r²SCAN+rVV10 gives cubic Ti3TaSr4O12 (Im-3m) a density of states within about 0.4 eV of the Fermi level of 0.171 states/eV per atom.
PET-MAD-S 1.6 (machine-learned potential) gives orthorhombic AgCNS a formation energy of 0.17 eV/atom. Experiment gives AgCNS (thiocyanate, C2/c) a formation enthalpy of 21 kcal/mol, or 0.228 eV/atom (298 K).
PET-MAD-S 1.6+D3(BJ) (machine-learned potential) gives the (100) orthorhombic IrPTe surface (Pmn21) (t_film = 9.6 Å) a surface energy of 1.69 J/m2.
r²SCAN+D3(BJ) predicts that BaZnO2 (Pna21) has a volume of 16.8 Å³/atom. As measured, BaZnO2 (P3121) has a volume of 17.00 Å³/atom (diffraction).
PET-MAD-S 1.6 (machine-learned potential) gives tetragonal In2AuSc3 (P4/mmm) a lowest optical phonon at the zone centre (negative if imaginary) of 56.14 cm⁻¹.
TASK predicts that the (001) scheelite scandium vanadate surface (t_film = 13.2 Å) has an electron affinity of 4.93 eV.
EV93 predicts that magnesium at the cobalt position in rhombohedral CoScCa3O6 (R-3c) (1/4 substitution) has a calculated gap between filled and empty levels of 0.000 eV.
PBEsol predicts that monoclinic MoZr3C2N2 (Cm) has a formation energy of -1.15 eV/atom.
SevenNet-l3i5 (machine-learned potential) predicts that In substituting for Cu in L12 AuCu3 (Pm-3m) (1 in 24) has a substitution energy of 0.11 eV.
PBEsol predicts that La3CuO6 (P2/m) (remark: doubtful) has a mean electron effective mass of 2.46 m_e.
PBEsol gives the (11-20) trigonal diiron silicide surface (P-3m1) (t_film = 3.9 Å) a calculated band gap of 0.00 eV.
PBEsol predicts that a neutral cesium vacancy in tetragonal MnCuCs2Cl6 (I4/mmm) (30-atom host supercell) (remark: doubtful: the result may have an error that comes from the set-up or the analysis) has a calculated widest gap near the Fermi level of 0.238 eV.
r2SCAN predicts that the (100) surface of SrMnPdAs2 (I-4m2) (6.2 Å film) has a calculated band gap of 0.00 eV.
PBEsol predicts that monoclinic ScLuLi4K2Sb4 (C2/m) has a bulk modulus of 29 GPa.
PBEsol predicts that orthorhombic Sn4Ca2Eu (Immm) has a density of states within about 0.4 eV of the Fermi level of 1.073 states/eV per atom, a spin polarisation near the Fermi level of 55.31 % and a largest spin moment on one atom of 6.896 μB.
MS-B86bl predicts that bismuth at the silver position in rhombohedral AgRhF6 (R-3) (1/4 substitution) (remark: doubtful: it includes the strain energy of another functional's geometry) has a substitution energy of -4.79 eV.
BLYP gives a neutral magnesium vacancy (6-fold site) in hexagonal Mg2Ge3O8 (P63mc) (26-atom host supercell) a net spin moment of the cell of 2 μB and a largest spin moment on one atom of 0.314 μB.
HSE06 predicts that mercury at the aluminum position (3-fold site) in hexagonal Al3Ir (P63/mmc) (16.7% Hg doping) has a density of states within about 0.4 eV of the Fermi level of 0.135 states/eV per atom.
r2SCAN predicts that iodine at the selenium position (next to 1 Nb and 2 Se) in a sheet of NbSe5 (1/30 substitution) (remark: doubtful) has a work function of 4.80 eV.
r2SCAN gives a neutral platinum vacancy (next to 8 Ni and 4 Pt) in monoclinic Ni5Pt5Fe2 (C2/m) (36-atom host supercell) a density of states within about 0.4 eV of the Fermi level of 0.799 states/eV per atom, a spin polarisation near the Fermi level of -56.70 %, a net spin moment of the cell of 36.6 μB and a largest spin moment on one atom of 3.355 μB.
PBEsol predicts that zirconium at the strontium position in cubic perovskite strontium metasilicate (1/8 substitution) (remark: doubtful: the moment doesn't fit the electron count, so bands are partly filled on this k-mesh) has a net spin moment of the cell of 1.48 μB and a largest spin moment on one atom of 0.908 μB.
r2SCAN gives phosphorus at the carbon position (site 6 of 8) in monoclinic TiSi7C8 (Cm) (1/16 substitution) a net spin moment of the cell of 0.938 μB and a largest spin moment on one atom of 0.325 μB.
r²SCAN+SOC predicts that bismuth at the palladium position (11-fold site) in trigonal Pd2Ge (P31m) (1/18 substitution) (remark: doubtful: it includes the strain energy of another functional's geometry) has a substitution energy of 2.37 eV.
HSE06 gives the (100) orthorhombic Li2KSb surface (Pmmn) (t_film = 14.2 Å) an ionization energy of 4.11 eV.
HSE06 predicts that a sheet of Ge4SSe3 (P21/m) (2 layers) has a calculated band gap of 1.71 eV. Measurements on GeS0.25Se0.75 (alloy, Pnma) find a band gap of 1.27 eV (nanostructure, diffuse reflectance).
PBEsol gives rhombohedral GaTi6N (R-3) an elastic constant C33 of 258.9 GPa, an elastic constant C44 of 57.62 GPa, a Poisson's ratio (Hill average) of 0.302, a longitudinal speed of sound in a polycrystal of 6.529 km/s, a transverse speed of sound in a polycrystal of 3.475 km/s and an elastic Debye temperature of 470.9 K.
r2SCAN predicts that monoclinic PdNiCo2Rh4Sc8 (P2/m) has a volume of 16.3 Å³/atom.
GAM predicts that a neutral O interstitial in SrInBi2 (P4/mmm) (32-atom cell) has a density of states within about 0.4 eV of the Fermi level of 0.493 states/eV per atom.
PET-OMat-S (machine-learned potential) predicts that iron at the copper position in tetragonal Sn4CuCo (P4/mmm) (1/4 substitution) has a substitution energy of 0.28 eV.
HSE06 gives lutetium at the lead position in tetragonal lead diselenide (I4/mcm) (25% Lu doping) a calculated widest gap near the Fermi level of 0.682 eV and a calculated gap between filled and empty levels of 0.000 eV.
optB88-vdW predicts that the (100) tetragonal SnNi6Te2 surface (I4mm) (t_film = 7.5 Å) (remark: doubtful: it includes the strain energy of another functional's geometry) has a surface energy of 1.11 J/m2.
HSE06 gives a neutral I vacancy in Cu2HgI4 (P-42m) (28-atom cell, from the pure elements) (remark: doubtful: it includes the strain energy of another functional's geometry) a formation energy of 2.29 eV.